First-principles data

crystal	space group	system	method	remark	computed lowest direct band-gap energy E_dir [eV]	measured
Cd2Zn2S3Se	Pmm2, No. 25	-	MS2	-	1.605	-
scandium lead niobium oxide (ScPb2NbO6)	Amm2, No. 38	(100) in-plane biaxial strain of +2%, no out-of-plane cell relaxation	DFT-LDA	-	2.818	unstrained ScPb2NbO6 (alloy, Pm-3m): band gap = 3.2 eV (optical absorption edge)
lanthanum yttrium oxide	P3m1, No. 156	(10-10) in-plane biaxial strain of +2.25%, no out-of-plane cell relaxation	HSE06@PBE	-	6.016	-
calcium lead tin oxide (CaPbSn2O6)	P4/mmm, No. 123	-	HSE06@PBE	-	4.395	-
h-boron nitride	-	(0001) in-plane biaxial strain of -3%, no out-of-plane cell relaxation	HSE06@PBE	-	5.117	BN (hexagonal (layered), P63/mmc): smallest direct gap = 6.42 eV (film, 300 K, photocurrent excitation spectroscopy)
gallium(II) sulfide	-	sheet	GGA-PBE	-	2.444	-
yttrium gallium indium nitride (Y2GaInN4)	Cm, No. 8	-	HSE06 hybrid DFT	-	1.851	-
3C-SiC	F-43m	-1% biaxial strain in the (111) plane	GW (G₀W₀@LDA)	-	5.643	unstrained SiC (cubic, F-43m): smallest direct gap = 6.0 eV (300 K)
Hf3ZrO8	Amm2	+2% uniaxial strain along [001]	HSE06@PBE	-	6.535	-
wurtzite InP	P63mc	-	GW (G₀W₀@PBE)	-	0.961	InP (P63mc): band gap = 1.42 eV (nanostructure, 300 K, photoluminescence)
tantalum niobium oxide (TaNbO5)	Pmc21, No. 26	-	GGA-PBEsol	-	2.750	-
ordered Ga0.5Al0.5N	Cm, No. 8	under biaxial strain of -2.4% in the (100) plane	HSE06@PBE	-	4.284	-
YLuF6	P2/m	-	GGA-PBEsol	doubtful	6.914	-
HfTiSi2O8	I-4m2, No. 119	-	DFT-LDA	-	2.588	-
strontium titanium tin oxide (Sr2TiSnO6)	Fm-3m, No. 225	under biaxial strain of -0.5% in the (110) plane	GGA-PBE	-	3.099	-
barium strontium titanium oxide (Ba2SrTi3O9)	P4mm, No. 99	under biaxial strain of -0.8% in the (001) plane	vdW-DF	-	2.291	-
potassium sodium lithium selenide (KNaLi2Se2)	P4mm, No. 99	under biaxial strain of -2% in the (001) plane	PBE0@PBE	-	3.716	-
strontium gallium tin hydride (SrGaSnH)	P3m1, No. 156	-	r2SCAN meta-GGA	-	0.944	-
ordered In0.5Al0.5N	P3m1, No. 156	lattice fixed to that of GaAlN2	DFT-LDA	-	1.718	In0.5Al0.5N (alloy, wurtzite, P63mc): optical gap = 2.56 eV (film, sputtered on sapphire, degenerate n-type 10^20-10^21 cm-3, Burstein-Moss shifted)
rutile hafnium oxide	-	(001) in-plane biaxial strain of +3.6%, no out-of-plane cell relaxation	HSE06@PBE	-	5.554	unstrained HfO2 (phase not stated): smallest direct gap = 5.9 eV
Bi3SbTe6	-	sheet, uniaxial Δa/a_0 = +2% at fixed transverse dimensions, with a the shortest lattice vector	r2SCAN meta-GGA	-	1.347	-
barium strontium zirconium oxide (BaSrZr2O6)	Cmmm, No. 65	-	HSE06@PBE	-	5.269	-
ordered W0.75Mo0.25O3	P4/mmm, No. 123	under biaxial strain of -2% in the (110) plane	GGA-PBE	-	0.199	-
ordered Si0.5Ge2.5N4	Pm, No. 6	under biaxial strain of +1.5% in the (010) plane	DFT-LDA	-	2.313	-
magnesium beryllium selenide (MgBeSe2)	P63mc, No. 186	-	HSE06@PBE	-	3.558	-
ordered WS0.25Se1.75	P3m1, No. 156	-	PBE+D3(BJ)	-	1.110	-
ordered Mg0.25Zn0.75Se	Cm, No. 8	-	GGA-PBEsol	-	1.452	-
ordered CsCl0.5Br0.5	R-3m, No. 166	-	WC	-	4.622	-
Ge2In2O5	P-3m1, No. 164	-	r2SCAN+rVV10	-	0.633	-
tetragonal perovskite potassium niobate	-	-	HSE06@PBE	-	4.349	-
Sb2GeO5	Cmc21, No. 36	strained +0.75% in shear between [100] and [001]	HSE06@PBE	-	3.466	-
Li2ZnTiH8	P-1	+3% uniaxial strain along [001]	PBE0	-	3.113	-